niobia (Nb2O5) (#59)
functional: DFT-LDA
theoretical smallest direct gap: 2.856 eV
experiment: Nb2O5 (orthorhombic, Pbam): band gap 3.5 eV

Cs2LaLuS4 (#12)
functional: DFT (PBEsol)
theoretical smallest direct gap: 2.212 eV

Sr2ZrTiO6 (I4/m), +1% uniaxial strain along [001]
functional: r2SCAN meta-GGA
theoretical smallest direct gap: 3.132 eV

In3Al2GaSe6, sheet, +2.25% biaxial strain in its plane
functional: PBEsol+D3(BJ)
theoretical smallest direct gap: 1.587 eV

LuYAl2O6 (R32), at 1.5 GPa
functional: HSE06@PBE
theoretical smallest direct gap: 7.268 eV

HfSnSi2O8 (#6), ε_biax = +3% in the (001) plane, all other strains zero
functional: HSE06@PBE
theoretical smallest direct gap: 3.832 eV

TiSnS4 (#82), +3% uniaxial strain parallel to [001]
functional: r2SCAN meta-GGA
theoretical smallest direct gap: 1.473 eV

Hf3GeO8 (#215), ε_biax = +2% in the (111) plane, all other strains zero
functional: HSE06@PBE
theoretical smallest direct gap: 6.040 eV

B1 strontia
functional: GW (G₀W₀@PBE)
theoretical smallest direct gap: 5.068 eV
experiment: smallest direct gap 5.79 eV (NaCl structure, 2 K, at X)

Sn2Ge2P2IBr, sheet, -1.5% biaxial strain in its plane
functional: PW91
theoretical smallest direct gap: 1.021 eV

HfSiC2 (P3m1)
functional: DFT (PBEsol)
theoretical smallest direct gap: 1.317 eV

half-Heusler ScPtSb (F-43m)
functional: HSE06 hybrid DFT
theoretical smallest direct gap: 1.137 eV

BeLa2Sb2Se (#187)
functional: HSE06 hybrid DFT
theoretical smallest direct gap: 1.316 eV

caesium tetrachloropalladate(II) (Cs2PdCl4) (#123)
functional: HSE06 hybrid DFT
theoretical smallest direct gap: 3.189 eV

Sc2GeSiO7 (#8), ε_biax = +1.6% in the (001) plane, all other strains zero
functional: DFT-LDA
theoretical smallest direct gap: 4.336 eV

GaAlO3 (#161), +1.5% isotropic strain within the (0001) plane
functional: PBE0@PBE
theoretical smallest direct gap: 6.120 eV
experiment: GaAlO3 (alloy, R-3c): band gap 6.45 eV (film, XPS energy-loss onset)

Cs2PbF6 (#225), pressure: 0.5 GPa
functional: HSE06@PBE
theoretical smallest direct gap: 5.790 eV

ordered YSc0.5In0.5N2 (#139), -1% isotropic strain within the (110) plane
functional: PBE0
theoretical smallest direct gap: 2.177 eV

β-quartz silicon dioxide, +2.4% isotropic strain within the (10-10) plane
functional: HSE06@PBE
theoretical smallest direct gap: 7.320 eV
experiment: unstrained SiO2 (P42/mnm): optical gap 8.75 eV (single crystal, 290 K, optical absorption threshold)

α-quartz germanium oxide (#152)
functional: DFT (PBE)
theoretical smallest direct gap: 3.536 eV
experiment: band gap 6.6 eV (hexagonal, quartz type)

ordered BiIn0.5Ga0.5O3 (#187)
functional: HSE06@PBE
theoretical smallest direct gap: 3.065 eV

ordered Hf0.5Zr0.5O2 (#115)
functional: DFT-LDA
theoretical smallest direct gap: 4.256 eV

bismuth selenide bromide (BiSeBr) (#62)
functional: DFT-LDA
theoretical smallest direct gap: 1.462 eV
experiment: BiSeBr (Pnma): smallest direct gap 1.54 eV (film, room-temperature photoluminescence peak)

In5Al3N8 (C2/m), -0.5% biaxial strain in the (010) plane
functional: HSE06@PBE
theoretical smallest direct gap: 2.439 eV

Ta2O5 (Pmm2)
functional: AM05
theoretical smallest direct gap: 2.587 eV
experiment: Ta2O5 (Amm2): band gap 4.0 eV (powder, diffuse reflectance)

ordered ZnS0.8Te0.2 (#119)
functional: HSE06 hybrid DFT
theoretical smallest direct gap: 2.112 eV

GeSi2O6 (#5), -4.5% isotropic strain within the (001) plane
functional: vdW-DF2
theoretical smallest direct gap: 4.884 eV

ordered Sn0.1Ge0.1Si0.8C (#160)
functional: GFN1-xTB (tight binding)
theoretical smallest direct gap: 2.717 eV

1T-hafnium disulphide, -2% uniaxial strain parallel to [1-100]
functional: GW (G₀W₀@PBEsol)
theoretical smallest direct gap: 2.594 eV

WZ indium(III) phosphide, -0.8% uniaxial strain parallel to [1-100]
functional: GW (G₀W₀@PBEsol)
theoretical smallest direct gap: 1.187 eV
experiment: InP (P63mc): band gap 1.42 eV (nanostructure, 300 K, photoluminescence)

Ba3ZrPb2O9 (#164), in the Ba3ZrSn2O9 lattice
functional: r2SCAN meta-GGA
theoretical smallest direct gap: 2.080 eV

ordered Ga0.8Al0.2As (#8)
functional: HSE06@PBE
theoretical smallest direct gap: 1.140 eV
experiment: Ga0.8Al0.2As (alloy, F-43m): band gap 1.76 eV (film, low temperature, -400 mV bias, photocurrent onset)